DFT results

When Cu3Au-type MnNi3(111) surface (4.0 Å film) is calculated with DFT-PBEsol, the magnetic moment is 1.41 μB/atom.
When hafnium manganese arsenide (Hf5MnAs4) in C2/m, monoclinic is calculated with DFT-PBEsol, the magnetic moment is 0.14 μB/atom.
We ran DFT (LDA) on the (11-20) face of Ni-Pt compound NiPt in R-3m, rhombohedral (6.7 Å film) and found that its magnetic moment is 0.50 μB/atom.
When jacobsite (MnFe2O4) is calculated with DFT-PBE (remark: not the ground state; doubtful), the magnetic moment is 1.64 μB/atom. In experiments on it, the saturation moment per atom is 0.714 μB (extrapolated to 0 K).
We ran DFT-PBEsol on B2 CoFe(110) surface in Pm-3m, cubic (11.9 Å film) and found that its magnetic moment is 2.25 μB/atom.
When hcp Co is calculated with DFT-PBE, the magnetic moment is 1.58 μB/atom. When it is measured, the saturation moment per atom is 1.7 μB (bulk).
We ran LAK on Ni3Cu in C2/m and found that its magnetic moment is 0.54 μB/atom.
When the (001) face of manganese rhenium germanide (MnReGe2) in P21, monoclinic (9.6 Å film) is calculated with DFT-PBEsol, the magnetic moment is 0.45 μB/atom.
We ran DFT-PBE on ilmenite-type MnNiO3(0001) surface (18.2 Å film) (remark: not the ground state; doubtful) and found that its magnetic moment is 0.80 μB/atom.
When CrSBr in Pmmn, orthorhombic is calculated with DFT-PBE, the magnetic moment is 1.00 μB/atom. As measured, CrSBr (Pmmn) has a saturation moment per atom of 0.9167 μB (orthorhombic layered van der Waals, single crystal, in a saturating field, magnetization).
When a 2D form of chromium chloride (CrCl3) in P3212, trigonal (2 layers) is calculated with rev-vdW-DF2, the magnetic moment is 0.75 μB/atom.
We ran DFT-PBEsol on monoclinic Cr3Se4 and found that its magnetic moment is 1.43 μB/atom.
When the Co-Ni-Cu compound Co2Ni2Cu in Immm, orthorhombic is calculated with DFT-PBEsol, the magnetic moment is 0.86 μB/atom.
We ran DFT (LDA) on the (111) surface of L12 PtNi3 in Pm-3m (6.3 Å film) and found that its magnetic moment is 0.64 μB/atom.
We ran AM05 on a (111) slab of Ni-Fe compound Ni3Fe (about 8 Å thick) and found that its magnetic moment is 1.18 μB/atom.
When potassium rubidium manganese fluoride (KRbMn2F6) in Fm-3m, cubic is calculated with DFT-r2SCAN (remark: not the ground state), the magnetic moment is 1.00 μB/atom.
We ran optB88-vdW on yttrium titanium oxide (Y3TiO6) in R3, rhombohedral and found that its magnetic moment is 0.10 μB/atom.
We ran LAK on CoNiB in Fmmm and found that its magnetic moment is 0.54 μB/atom.
When a (110) film of FeAl (about 8 Å thick, with Co for the outermost Al) is calculated with RPBE, the magnetic moment is 1.46 μB/atom.
When europium germanide (EuGe2) in P6/mmm, hexagonal is calculated with DFT-PBE, the magnetic moment is 2.29 μB/atom.
We ran DFT (LDA) on a 2D form of MnP2GeSe6 in C2, monoclinic (1 layer) and found that its magnetic moment is 0.50 μB/atom.
We ran DFT-PBE on CoPd in R-3m and found that its magnetic moment is 1.09 μB/atom. As measured, CoPd (Fm-3m) has a saturation moment per atom of 1.16 μB (extrapolated to 0 K and infinite field, magnetic induction).
We ran PBE0 on the (100) face of silver cerium yttrium selenide (Ag2CeYSe4) in C2/m, monoclinic (18.5 Å film) and found that its magnetic moment is 0.12 μB/atom.
We ran DFT-r2SCAN on the (100) face of Ca-Mn-Sn compound CaMnSn in P4/nmm, tetragonal (4.4 Å film) (remark: not the ground state) and found that its magnetic moment is 1.52 μB/atom.